r²SCAN run on tetragonal V₂CN in P4/mmm, No. 123, B_C center, doped with 25% boron finished: unit-cell edge length a = 2.922 Å, c-axis lattice parameter = 4.154 Å, ⟨d⟩ from the doped site to its 6 NNs = 2.128 Å, per-atom volume change ΔV/V0 = 1.025 %
GGA-PBE run on orthorhombic Zr₈C₃N₅ in Cmm2, No. 35 finished: unit-cell edge length a = 6.569 Å, b-axis length = 9.258 Å, c-axis lattice parameter = 6.567 Å
GGA-PBEsol run on orthorhombic AlLaO₃ in Imma, No. 74 finished: unit-cell edge length a = 5.339 Å, b-axis length = 7.539 Å, c-axis lattice parameter = 5.362 Å, D_calc = 6.583 g/cm³, average nearest-neighbor distance = 2.010 Å, average bond length from La to its 12 closest atoms = 2.676 Å [measured: AlLaO3 (pseudocubic perovskite, R-3c): density 6.51 g/cm³ (single crystal, 298 K)]
GGA-PBEsol run on orthorhombic Li₄GeO₄ in Cmcm, No. 63, Al_Ge center, on 1 of 4 sublattice sites finished: unit-cell edge length a = 7.817 Å, b-axis length = 7.337 Å, c-axis lattice parameter = 6.007 Å, ⟨d⟩ from the doped site to its 4 NNs = 1.775 Å, per-atom volume change ΔV/V0 = -0.054 %
GGA-PBEsol run on rhombohedral Sn₂InAgLi₄ in R3̄m, No. 166, Zn_Ag center, on 1 of 4 sublattice sites finished: unit-cell edge length a = 4.641 Å, c-axis lattice parameter = 22.79 Å, ⟨d⟩ from the doped site to its 8 NNs = 2.816 Å, per-atom volume change ΔV/V0 = -0.031 %
GGA-PBE run on InGa3P4 in R3m, Sb substituting for P (site 2 of 4), 1 in 16 finished: unit-cell edge length a = 4.005 Å, c-axis lattice parameter = 39.30 Å, ⟨d⟩ from the doped site to its 4 NNs = 2.589 Å, per-atom volume change ΔV/V0 = 2.433 %
DFT-LDA run on trigonal NiCo₂Si₆ in P3̄m1, No. 164 finished: unit-cell edge length a = 3.754 Å, c-axis lattice parameter = 9.146 Å, D_calc = 5.133 g/cm³, average nearest-neighbor distance = 2.272 Å, minimum nearest-neighbour distance = 2.252 Å
GGA-PBEsol run on MoWTaS₆, free-standing 2D crystal finished: unit-cell edge length a = 3.212 Å, b-axis length = 16.68 Å, distance between the outermost atomic planes = 3.119 Å
r²SCAN run on tetragonal ZrSiS in P4/nmm, No. 129, O_S center, on 1 of 8 sublattice sites finished: unit-cell edge length a = 3.506 Å, c-axis lattice parameter = 8.161 Å, ⟨d⟩ from the doped site to its 5 NNs = 2.572 Å, per-atom volume change ΔV/V0 = -2.267 %
GGA-PBEsol run on rhombohedral Sn₂CuAuNi₄ in R3̄m, No. 166 finished: unit-cell edge length a = 4.234 Å, c-axis lattice parameter = 20.94 Å
GGA-PBE run on Ti3NbSi8 in Cm, Hf substituting for Ti (site 1 of 2), 1 in 6 finished: unit-cell edge length a = 7.138 Å, b-axis length = 7.218 Å, c-axis lattice parameter = 7.121 Å, ⟨d⟩ from the doped site to its 10 NNs = 2.726 Å, per-atom volume change ΔV/V0 = 1.908 %
GGA-PBEsol run on chalcopyrite InCuSe₂ in I4̄2d, No. 122, Ga_In center, on 1 of 8 sublattice sites finished: unit-cell edge length a = 5.749 Å, c-axis lattice parameter = 11.54 Å, ⟨d⟩ from the doped site to its 4 NNs = 2.464 Å, per-atom volume change ΔV/V0 = -1.411 %
GGA-PBEsol run on polar orthorhombic ZrO₂ finished: unit-cell edge length a = 5.246 Å, b-axis length = 5.039 Å, c-axis lattice parameter = 5.059 Å, D_calc = 6.120 g/cm³, average nearest-neighbor distance = 2.060 Å, minimum nearest-neighbour distance = 2.029 Å [measured: a = 5.26, b = 5.068, c = 5.077 Å (diffraction, on the paper's own axes); ZrO2 (monoclinic, P21/c): density 5.89 g/cm³ (298 K)]
r²SCAN run on pyrite CuS₂ finished: unit-cell edge length a = 5.784 Å, D_calc = 4.382 g/cm³, average nearest-neighbor distance = 2.159 Å, minimum nearest-neighbour distance = 2.012 Å [measured: a = 5.789 Å (diffraction), density 4.24 g/cm³ (pyrite type)]
GGA-PBE run on α-ZrSi in Pnma, under -0.75% of biaxial strain in the (010) plane finished: unit-cell edge length a = 6.965 Å, b-axis length = 3.822 Å, c-axis lattice parameter = 5.282 Å [measured: ZrSi (Pnma): a = 6.968, b = 3.778, c = 5.291 Å (diffraction, on the paper's own axes)]
GGA-PBE run on orthorhombic Sc₂AlN₃ in Immm, No. 71, C_N center (site 2 of 2), doped with 6.67% carbon finished: unit-cell edge length a = 3.095 Å, b-axis length = 4.471 Å, c-axis lattice parameter = 9.266 Å, ⟨d⟩ from the doped site to its 6 NNs = 2.200 Å, per-atom volume change ΔV/V0 = 0.780 %
PBE+D3(BJ) run on beta-MgCl₂ in P3̄m1, No. 164, Au_Mg center, on 1 of 9 sublattice sites finished: unit-cell edge length a = 3.656 Å, c-axis lattice parameter = 5.882 Å, ⟨d⟩ from the doped site to its 6 NNs = 2.616 Å, per-atom volume change ΔV/V0 = 2.065 %
PBE+D3(BJ) run on trigonal ZrHfS₂Se₂ in P3m1, No. 156, N_S center (next to 3 Zr), on 1 of 8 sublattice sites finished: unit-cell edge length a = 3.633 Å, ⟨d⟩ from the doped site to its 3 NNs = 2.063 Å, per-atom volume change ΔV/V0 = -1.830 %
GGA-PBEsol run on GeSi2N4 in R3m finished: unit-cell edge length a = 5.580 Å, c-axis lattice parameter = 13.74 Å
GGA-PBE run on monoclinic Cu₅Ag₃O₄ in P2/m, No. 10, Pb_Ag center (site 2 of 3), on 1 of 6 sublattice sites (remark: doubtful) finished: unit-cell edge length a = 4.308 Å, b-axis length = 6.067 Å, c-axis lattice parameter = 7.256 Å
GGA-PBE run on ζ-Nb₂O₅, P_O center (next to 1 Nb), on 1 of 20 sublattice sites finished: unit-cell edge length a = 12.80 Å, b-axis length = 5.021 Å, c-axis lattice parameter = 5.807 Å, avg. dopant–NN distance = 1.665 Å, per-atom volume change ΔV/V0 = 4.028 %
GGA-PBE run on IrPd2Ni5Si8 in Pm, Li substituting for Ni (site 2 of 5), 20% Li finished: unit-cell edge length a = 5.353 Å, b-axis length = 3.369 Å, c-axis lattice parameter = 11.95 Å, ⟨d⟩ from the doped site to its 10 NNs = 2.607 Å, per-atom volume change ΔV/V0 = 1.470 %
GGA-PBEsol run on MgZn2O3 in P-3m1, Ag substituting for Mg, under +3% of biaxial strain in the (0001) plane ({111} on the underlying cubic axes), 1 in 4 finished: unit-cell edge length a = 3.102 Å, c-axis lattice parameter = 7.268 Å, ⟨d⟩ from the doped site to its 6 NNs = 2.278 Å, per-atom volume change ΔV/V0 = 1.310 %
PBE+D3(BJ) run on trigonal Nb₃TaS₄Se₄ in P3m1, No. 156, N_S center (site 1 of 4), doped with 8.33% nitrogen finished: unit-cell edge length a = 3.356 Å, c-axis lattice parameter = 23.93 Å, ⟨d⟩ from the doped site to its 3 NNs = 2.040 Å, per-atom volume change ΔV/V0 = -0.541 %
r²SCAN run on hexagonal MoN in P6₃/mmc, No. 194, W_Mo center (site 1 of 2), doped with 6.25% tungsten finished: unit-cell edge length a = 2.846 Å, c-axis lattice parameter = 11.40 Å, ⟨d⟩ from the doped site to its 6 NNs = 2.119 Å, per-atom volume change ΔV/V0 = 0.127 %
DFT-LDA run on CdGeBi2 in P-4m2, Sn substituting for Bi, 12.5% Sn finished: unit-cell edge length a = 4.276 Å, c-axis lattice parameter = 5.760 Å, ⟨d⟩ from the doped site to its 4 NNs = 2.980 Å, per-atom volume change ΔV/V0 = -1.216 %
GGA-PBEsol run on SnSiGe2 in Fmm2 finished: unit-cell edge length a = 4.132 Å, b-axis length = 9.897 Å, c-axis lattice parameter = 10.28 Å, D_calc = 4.614 g/cm³, average nearest-neighbor distance = 2.464 Å, minimum interatomic distance excluding H atoms = 2.431 Å
PBE+D3(BJ) run on trigonal MoWSSe₃ in P3m1, No. 156, Cr_Mo center, on 1 of 4 sublattice sites (remark: doubtful) finished: unit-cell edge length a = 3.235 Å, c-axis lattice parameter = 12.55 Å, ⟨d⟩ from the doped site to its 6 NNs = 2.394 Å, per-atom volume change ΔV/V0 = -0.971 %
GGA-PBEsol run on Si-I, P_Si center, doped with 6.25% phosphorus finished: unit-cell edge length a = 5.415 Å, ⟨d⟩ from the doped site to its 4 NNs = 2.359 Å, per-atom volume change ΔV/V0 = -1.407 %
GGA-PBE run on tetragonal PdK₂Br₄ in P4/mmm, No. 123 finished: unit-cell edge length a = 7.541 Å, c-axis lattice parameter = 4.431 Å, D_calc = 3.324 g/cm³, average nearest-neighbor distance = 2.757 Å, average bond length from K to its 8 closest atoms = 3.472 Å [measured: a = 7.403, c = 4.293 Å, density 3.559 g/cm³]
GGA-PBEsol run on trigonal Na₂SeO₃ in P321, No. 150 finished: unit-cell edge length a = 5.592 Å, c-axis lattice parameter = 6.324 Å
rev-vdW-DF2 run on orthorhombic SnGeSSe in Pmc2₁, No. 26 finished: unit-cell edge length a = 3.917 Å, b-axis length = 4.492 Å, c-axis lattice parameter = 11.03 Å, D_calc = 5.176 g/cm³, average nearest-neighbor distance = 2.572 Å, mean spacing of neighbouring layers = 5.513 Å